{"compound": "hexagonal ScAgZn4", "space_group": "P63mc", "method": "HISS", "density of states within about 0.4 eV of the Fermi energy [states/eV per atom]": 0.375}
{"compound": "rock-salt barium oxide", "system": "applied [001]–[110] shear of +1.5%", "method": "sX-LDA", "remark": "doubtful", "orientationally averaged effective hole mass (harmonic average) [m0]": 0.905}
{"compound": "rosiaite-type nickel antimonate", "system": "under 6 GPa pressure", "method": "revTPSS", "maximum atom-resolved spin moment [μB]": 1.665, "observed": "NiSb2O6 (P42/mnm) at ambient pressure: ordered moment 1.6 μB (for Ni, 1.5 K, neutron powder diffraction)"}
{"compound": "hexagonal Fe3SnSe2", "space_group": "P63/mmc", "method": "DFT (LDA)", "E_form [eV atom⁻¹]": 0.0}